Q: What does PBE give for a (100)-oriented β-NaFeO2-type magnesium silicon nitride surface (13.2 Å thick)?
A: The ionisation energy is 4.6 eV.

Task: estimate the PBEsol result for a neutral As-site vacancy in rhombohedral Ga₄AsSb₃ [R3m] (periodic cell with 32 atoms) (remark: doubtful).
Answer: density of electronic states g(E) within roughly 0.4 eV on either side of the Fermi level 0.161 states/eV per atom

Task: estimate the BLYP result for a (112̄0)-oriented trigonal YLuO₃ surface [P3m1] (7.2 Å thick) (remark: doubtful: it includes the strain energy of another functional's geometry).
Answer: surface energy σ 1.3 J m⁻²

Task: estimate the optB88-vdW result for tetragonal Zr₂SrBaO₆ [P4/mmm].
Answer: mean atomic volume 15 A^3/atom

Task: estimate the r2SCAN result for monoclinic InAg [C2/m].
Answer: density of electronic states g(E) within roughly 0.2 eV on either side of the Fermi level 0.313 states/eV per atom and average vF 12.43 10⁵ m/s

Task: estimate the PBE result for a (112̄0)-oriented ilmenite-type lithium niobate surface [R3̄] (7.8 Å thick).
Answer: computed direct gap Eg,dir 3.894 eV
Experiment gives bulk LiNbO3 (R3c) a smallest direct gap of 3.8 eV (single crystal, optical absorption).

Task: estimate the PBE result for neutral interstitial Mg in orthorhombic magnesium tantalate [Pmn2₁] (periodic cell with 36 atoms).
Answer: computed largest energy gap near the Fermi level 3.442 eV and computed HOMO-LUMO gap 0.000 eV
Experiment gives undoped MgTa2O6 (P42/mnm) a band gap of 4.28 eV (absorption edge in optical transmission).

Q: What does PBEsol give for a (111)-oriented cubic barium chloride surface (8.5 Å thick)?
A: The ionisation energy is 7.1 eV.

Task: estimate the r2SCAN result for Ni3RuAl4 [Im-3m].
Answer: mean atomic volume 12 A^3/atom

Task: estimate the LDA result for monoclinic SnGe₂CSi₈ [Cm] (remark: doubtful: it includes the strain energy of another functional's geometry).
Answer: heat of formation 0.2 eV per atom

Task: estimate the PBEsol result for a (001)-oriented beta-silver telluride surface (3.8 Å thick).
Answer: surface energy σ 0.5 J m⁻²

Task: estimate the r2SCAN result for N substituting for O (4-fold site) in monoclinic Cu₇InO₄ [C2/m] (1-in-12 replacement).
Answer: substitution energy 2.5 eV

Q: What does HSE06@PBE give for the (11-20) surface of CaCN2 [R-3m] (7.4 Å film)?
A: The ionisation energy is 5.5 eV.

Q: What does LDA give for rhombohedral SnGeBi₂Sb₂S₈ [R3m]?
A: The effective mass of electrons is 0.25 m₀.

Task: estimate the rSCAN result for the (001) surface of K2NiF4-type potassium tetrafluoromanganate(II) (19.7 Å thick).
Answer: highest spin moment of any atom 4.506 μ_B

Task: estimate the PBEsol result for a free-standing 2D crystal of zirconium triselenide.
Answer: a 3.723 Å, unit cell dimension b 5.355 Å, ⟨dNN⟩ 2.549 Å, thickness between the outermost atoms 6.154 Å and mean separation ⟨d⟩ between zirconium and its 8 closest neighbors 2.756 Å

Q: What does HSE06+D3(BJ) give for a (110)-oriented zinc blende indium antimonide surface [F4̄3m] (9.3 Å thick)?
A: The ionisation energy is 4.9 eV.
Measurements on the (110) surface of InSb (F-43m) find an ionisation energy of 4.77 eV (single crystal, (110) face, photoelectric threshold).

Task: estimate the PBEsol result for a neutral Zn-site vacancy (site 2 of 2) in trigonal Zn₂MgS₃ [P3m1] (periodic cell with 24 atoms).
Answer: average nearest-neighbor outward relaxation at the defect site -0.020 Å and largest atomic shift in the host crystal 0.133 Å

Q: What does PBE+D2 give for monoclinic AlGa₂In₃P₆ [Pm]?
A: The computed bandgap energy is 1.0 eV.

Task: estimate the MACE-MPA-0 (machine-learned potential) result for rhombohedral GaAlY₂O₆ [R3].
Answer: polycrystalline shear modulus in the Voigt-Reuss-Hill approximation 77.35 GPa, Hill-averaged Young's modulus 191.4 GPa, C11 317.9 GPa, C12 146.9 GPa, C13 60.62 GPa and C33 111.8 GPa

Q: What does PBEsol give for a (100)-oriented monoclinic magnesium metasilicate surface [C2/m] (5.2 Å thick)?
A: The computed direct gap Eg,dir is 2.967 eV.
Experimentally, bulk MgSiO3 (enstatite, Pbca) has a band gap of 8.8 eV (300 K, normal-incidence specular reflectance).

Q: What does PBE give for a neutral Cu-site vacancy (site 3 of 3) in rhombohedral Sn₂CuAu [R3] (periodic cell with 24 atoms)?
A: The average nearest-neighbor outward relaxation at the defect site is -0.074 Å and the largest atomic shift in the host crystal is 0.131 Å.

Q: What does PBE give for neutral antisite Hf on the W sublattice in cubic W₄TiHf [F4̄3m] (periodic cell with 24 atoms)?
A: The average nearest-neighbor outward relaxation at the defect site is 0.044 Å and the largest atomic shift in the host crystal is 0.053 Å.

Q: What does PBE give for a (112̄0)-oriented rhombohedral NbHfC₂ surface [R3̄m] (4.8 Å thick)?
A: The work function Φ is 3.8 eV.

Q: What does PBEsol give for Au [Fm-3m]?
A: The density of electronic states g(E) within roughly 0.4 eV on either side of the Fermi level is 0.325 states/eV per atom.

Task: estimate the AM05 result for Al substituting for Si (next to 2 Co and 2 Ni) in orthorhombic Ni₂CoSi₆ [Immm] (1-in-24 replacement).
Answer: density of electronic states g(E) within roughly 0.4 eV on either side of the Fermi level 0.173 states/eV per atom

Task: estimate the MACE-MPA-0 (machine-learned potential) result for trigonal Al₃NiPt [P3m1].
Answer: C44 79.65 GPa

Task: estimate the PBE result for a (100) slab of FeMnGe₄ (approx. thickness 9 Å, Si instead of the outermost Ge).
Answer: ⟨dNN⟩ 2.380 Å, thickness between the outermost atoms 7.253 Å and shortest interatomic distance between a substituted site and the remainder of the film 2.277 Å

Task: estimate the MACE-MPA-0 (machine-learned potential) result for neutral interstitial Cu in orthorhombic In₆PAs₃Sb₂ [Pmm2] (24-atom host supercell, chemical potentials taken from the elemental phases).
Answer: formation enthalpy 1.2 eV

Q: What does PBE give for the (10-10) surface of SiC [P63/mmc] (7.4 Å film)?
A: The work function Φ is 6.0 eV.
In experiments on SiC (phase not stated), the work function is 3.5 eV (thermionic emission).

Task: estimate the HSE06@PBE result for the (100) surface of Mg2ZnO3 [C2/m] (6.4 Å film).
Answer: computed bandgap energy 4.0 eV

Q: What does PBEsol give for Si substituting for Ga in trigonal GaInN₂ [P3m1] (1-in-9 replacement)?
A: The a is 3.345 Å, the unit-cell edge length c is 5.510 Å, the ⟨d⟩ from the doped site to its 4 NNs is 1.815 Å and the ΔV_atom/V_atom is -0.374 %.